Calculated properties

At the PET-OMat-S (machine-learned potential) level, a neutral Rh-on-Co antisite defect (Rh_{Co}) in Al2 Co1 Rh1 (space group P4/mmm, #123) (supercell size: 32 atoms, reference: pure elements) shows a formation energy E_f of -0.88 eV. According to SevenNet-l3i5+D3(BJ) (machine-learned potential), a neutral Te-on-Se antisite defect (Te_{Se}) (site 1 of 2) in Ga1 In3 Se2 Te2 (space group P3m1, #156) (supercell size: 32 atoms, reference: pure elements) has a formation energy E_f of 0.41 eV. At the AM05 level, a neutral Al monovacancy (V_{Al}) in Al1 Bi1 Fe2 O6 (space group R3, #146) (supercell size: 40 atoms, reference: pure elements) (remark: doubtful: it includes the strain energy of another functional's geometry) shows a formation energy E_f of 6.98 eV. According to PET-MAD-S 1.6 (machine-learned potential), a neutral native In interstitial (In_{i}) in In1 N2 Y1 (space group P4/mmm, #123) (supercell size: 32 atoms, reference: pure elements) has a formation energy E_f of 6.36 eV. According to DFT (PBE), a C-on-N substitution (C_{N}) (site 2 of 3) in Al5 Ga1 N6 (space group P31m, #157) (doped with 5.56% carbon) has a unit-cell edge length a of 5.476 angstrom, a length of lattice vector c of 5.049 angstrom, a ⟨d⟩ from the doped site to its 4 NNs of 1.971 angstrom and a volume change per atom of 0.995 %. At the GFN1-xTB (tight binding) level, ordered Sn0.375Si0.125Ge0.5 (space group Fmm2, #42) shows a mean atomic volume of 26.2 Å³ per atom. At the AM05 level, a Ni-on-Co substitution (Ni_{Co}) in Co3 Fe5 (space group Im-3m, #229) (1-in-12 replacement) shows a density of states within about 0.4 eV of the Fermi energy of 0.750 states/eV per atom, a spin polarization near EF of -45.73 %, a net spin magnetization integrated over the cell of 71.9 Bohr magnetons and a largest atomic spin magnetic moment of 2.640 Bohr magnetons. At the r2SCAN+D3(BJ) level, ordered Mg0.2Zn0.8O (space group Cm, #8) shows a calculated largest eigenvalue gap in the neighborhood of the Fermi level of 1.592 eV and a calculated gap between the highest occupied and lowest unoccupied levels of 1.592 eV. In experiments on Mg0.2Zn0.8O (alloy, wurtzite, P63mc), the optical gap is 3.75 eV (film, 300 K, nominal composition, Mg fraction 0.1725 by EDX, Tauc plot of absorption). At the SevenNet-l3i5 (machine-learned potential) level, a (110)-oriented surface of Cd1 O1 (space group F-43m, #216) (5.4 Å slab) shows a surface energy γ of 0.73 J m⁻². In experiments on Cd1 O1 (Fm-3m), the mean surface energy is 0.5 J/m² (rough surface enthalpy from heat of dissolution of powder, heat of solution calorimetry). At the optB88-vdW level, a neutral O monovacancy (V_{O}) (next to 1 O, 1 Pb and 2 Ru) in O8 Pb1 Ru3 (space group Cmmm, #65) (simulation box of 24 atoms) shows a density of states within about 0.4 eV of the Fermi energy of 0.676 states/eV per atom. At the PET-OMat-S (machine-learned potential) level, Pd1 Pt1 Si1 (space group F-43m, #216) shows a B0 of 172 GPa. At the WC level, zinc-blende Si0.5Ge0.5 shows a heat of formation of 0.03 eV atom⁻¹. According to DFT-LDA, the (0001) surface of alpha-quartz GeO2 (space group P3121) (5.6 Å film) has a calculated min. direct gap of 2.139 eV. Experimentally, bulk GeO2 (hexagonal, quartz type, P3121) has a band gap of 6.6 eV. According to r2SCAN+D3(BJ)-ATM, a neutral S vacancy (site 1 of 2) in Hf2SSeTe2 (space group Cm) (24-atom cell, from the pure elements) (remark: doubtful: it includes the strain energy of another functional's geometry) has a formation energy E_f of 4.85 eV. At the DFT (PBE) level, the (010) surface of ZnSnPAs (space group Cc) (4.1 Å film) shows a surface energy γ of 0.49 J m⁻². According to DFT (PBE), the (101) surface of Bi2O2Se (space group I4/mmm) (7.4 Å film) (remark: doubtful: it includes the strain energy of another functional's geometry) has a surface energy γ of 0.53 J m⁻². According to PBE+D3(BJ), S1 Sb4 Se1 Te4 (space group Cm, #8) has a heat of formation of -0.17 eV atom⁻¹. At the DFT (PBEsol) level, a neutral Ge-on-Si antisite in Si2CGe (space group P-4m2) (under -1% of biaxial strain in the (001) plane (on the ordered crystal's own axes), 32-atom cell, from the pure elements) (remark: doubtful: it includes the strain energy of another functional's geometry) shows a formation energy E_f of 0.52 eV. At the r2SCAN meta-GGA level, Cd substituting for Bi in RbBi2 (space group Fd-3m) (6.25% Cd) (remark: doubtful) shows a density of states within about 0.4 eV of the Fermi energy of 0.381 states/eV per atom. According to DFT (PBE), N2 O1 Si1 Ti1 (space group P2_1, #4) (remark: doubtful) has an effective mass of electrons of 3.80 m_0. According to DFT (PBE), a neutral N monovacancy (V_{N}) (site 1 of 3) in ordered Sc0.6Al0.4N (space group C2/m, #12) (supercell size: 30 atoms, reference: pure elements) (remark: doubtful: it includes the strain energy of another functional's geometry) has a formation energy E_f of 3.87 eV. According to HSE06@PBE, a freestanding sheet of Bi2 S3 Sb2 Te3 (space group Cm, #8) (layer count 2) has a VBM depth below vacuum of 5.20 eV. At the PBE+D3(BJ) level, a sheet of orthorhombic SiP (space group Cmc21) (2 layers) shows a CBM depth below vacuum of 4.00 eV. According to PW91, zinc-blende GaN (space group F-43m, #216) has a calculated band gap of 1.56 eV. Experiment gives GaN (F-43m) a band gap of 3.3 eV (cubic). At the PET-OMat-S+D3(BJ) (machine-learned potential) level, a neutral K monovacancy (V_{K}) in I1 K1 O4 (space group I4_1/a, #88) (supercell size: 24 atoms, reference: pure elements) shows a formation energy E_f of 6.10 eV. According to DFT (PBE), As1 Br1 Cr1 Cu1 (space group R3m, #160) has a mean atomic volume of 20.7 Å³ per atom. According to PBE+D3(BJ), 2H-SnS2 has a hole eff. mass (directional harmonic avg.) of 0.665 m_0. According to rVV10, a neutral interstitial O atom (O_{i}) in graphite (C) (space group P6_3/mmc, #194) (simulation box of 48 atoms) has a maximum host-atom displacement of 0.249 angstrom. According to r2SCAN meta-GGA, a (010)-oriented surface of Si2 Ta1 Ti1 (space group P-6m2, #187) (8.7 Å slab) has a density of states within about 0.2 eV of the Fermi energy of 0.628 states/eV per atom. According to HSE06@PBE, Hg substituting for Cd (site 2 of 2) in CdAlGaS4 (space group P2) (1 in 4) has a calculated largest eigenvalue gap in the neighborhood of the Fermi level of 3.108 eV and a calculated gap between the highest occupied and lowest unoccupied levels of 3.108 eV. At the HSE06@PBE level, a freestanding sheet of Mo1 S2 Se2 W1 (space group Pm, #6) (layer count 3) shows a VBM depth below vacuum of 5.26 eV. According to DFT (PBE), a (001)-oriented surface of α-cristobalite SiO2 (space group P4_12_12, #92) (5.2 Å slab) has a calculated min. direct gap of 3.480 eV. Experiment gives bulk SiO2 (P42/mnm) an optical gap of 8.75 eV (single crystal, 290 K, optical absorption threshold).